First-principles data

* TaV3O8 in Cmmm: DFT-PBEsol mean density of states in a window of roughly ±0.4 eV centred on EF 0.433 states/eV per atom, near-EF spin polarization 95.70 %, largest single-site spin moment (m_max) 1.343 μ_B
* SnGe2Se3 in Immm: DFT-PBEsol mean atomic volume 23.0 Å³ per atom
* Al2CS in R3m, [1-100] axis strained uniaxially by -1%: DFT-PBEsol mean atomic volume 15.3 Å³ per atom
* HgZnS2 in P2, ε = +2.4% along [001], all other strain components zero: DFT-PBEsol strain energy per atom 3.735 meV per atom, axial stress under uniaxial loading (tensile positive) 2.639 GPa
* MnNi2O3 in P-3m1: CHGNet 0.3.0 (machine-learned potential) (remark: without LO-TO splitting) highest phonon wavenumber at q = 0 (without LO–TO splitting) 382 1/cm
* In2GeSiO7 in Cm, (010) biaxial strain, ε = -2%: DFT-r2SCAN calculated Eg 3.25 eV
* wurtzite zinc telluride in P63mc: DFT-PBE (remark: doubtful) static dielectric constant κ 11.6; vs measured: ZnTe (zincblende): static permittivity = 10.1 (unclamped)
* InScN2 in P3m1, [1-100] axis strained uniaxially by +2%: MACE-MPA-0+D3(BJ) (machine-learned potential) strain energy per atom 2.262 meV per atom, axial stress under uniaxial loading (tensile positive) 2.470 GPa
* Co3IrSi4 in R3: DFT-PBE mean atomic volume 11.6 Å³ per atom
* MnGeSe3 in R3: DFT-PBE (remark: not the ground state) mean atomic volume 21.7 Å³ per atom
* ReTeMoO9 in Amm2: DFT-r2SCAN calculated Eg 0.00 eV
* tungsten disilicide in Fm-3m: TPSS (remark: doubtful: it includes the strain energy of another functional's geometry) energy difference ΔE with respect to the P6222 phase 903.3 meV per atom
* Be3ZnS2Se2 in R3m: PET-OMat-S (machine-learned potential) mean atomic volume 17.3 Å³ per atom
* In2GaSb3Se9, 2D form: GLLB-SC calculated minimum direct band gap 1.566 eV
* WMoSeTe2S in P3m1, +1.5% biaxial strain in the (0001) plane: DFT-PBEsol calculated minimum direct band gap 0.684 eV
* SnSiO4 in C2: vdW-DF ΔHf -2.10 eV per atom
* CaCd2Sb2 in P-3m1: PET-MAD-S 1.6 (machine-learned potential) mean atomic volume 28.9 Å³ per atom; vs measured: volume = 28.44 Å³/atom (diffraction)
* ZrTiSn2Se8 in P2/m, on the lattice of ZrTiSn2S8: DFT (LDA) mean density of states in a window of roughly ±0.4 eV centred on EF 0.297 states/eV per atom
* rock-salt lutetium monotelluride in Fm-3m: PET-OMAD-S (machine-learned potential) (remark: without LO-TO splitting) highest phonon wavenumber at q = 0 (without LO–TO splitting) 123 1/cm
* silicon diselenide in P-3m1: PBE+D3(BJ) ΔHf -0.36 eV per atom; vs measured: SiSe2 (phase not stated): formation enthalpy = -177.6 kJ/mol (single crystal, 298.15 K, fluorine combustion calorimetry)
* SrGa2Se4 in Cccm: CHGNet 0.3.0 (machine-learned potential) mean atomic volume 28.4 Å³ per atom
* Mn6AlGaC2 in P4/mmm: DFT-PBE mean density of states in a window of roughly ±0.2 eV centred on EF 0.768 states/eV per atom, near-EF spin polarization -40.59 %, largest single-site spin moment (m_max) 1.708 μ_B
* lithium thioindate in P3m1: DFT-PBE average electron effective mass 0.19 m_e
* WMo7Ir5Pt3 in Pm, +2% uniaxial strain along [001]: DFT-PBEsol mean density of states in a window of roughly ±0.4 eV centred on EF 0.600 states/eV per atom, strain energy per atom 8.084 meV per atom, axial stress under uniaxial loading (tensile positive) 8.890 GPa
* LiTa3O8 in Pmmn: DFT-PBEsol mean atomic volume 13.3 Å³ per atom; vs measured: LiTa3O8 (C2/c): volume = 11.41 Å³/atom (diffraction)
* IrAl2 in P4/mmm, (001) biaxial strain, ε = +2%: DFT-PBEsol mean density of states in a window of roughly ±0.2 eV centred on EF 0.322 states/eV per atom, average electron speed at the Fermi level 8.389 10⁵ m/s
* ZrTiNb4Si12 in P2: LAK (remark: doubtful: it includes the strain energy of another functional's geometry) ΔHf -0.44 eV per atom
* nickel in Fm-3m: LAK (remark: doubtful: it includes the strain energy of another functional's geometry) ΔE vs. BCC -129.8 meV per atom
* Cu2AlGaO4 in P-3m1: DFT-PBE shear modulus (VRH average) 67.89 GPa, aggregate Young's modulus Y (VRH) 178.3 GPa, elastic modulus C11 250.3 GPa, elastic modulus C12 77.15 GPa, elastic modulus C13 88.26 GPa
* WSi in Cmmm: DFT (LDA) mean atomic volume 14.0 Å³ per atom
* manganese phosphorus trisulfide in C2/m, (001) biaxial strain, ε = +1%: HSE03 total magnetic moment per atom 0.00 μB/atom
* Y2HfSiO7 in Cm, -0.5% uniaxial strain along [001]: DFT (LDA) mean atomic volume 14.0 Å³ per atom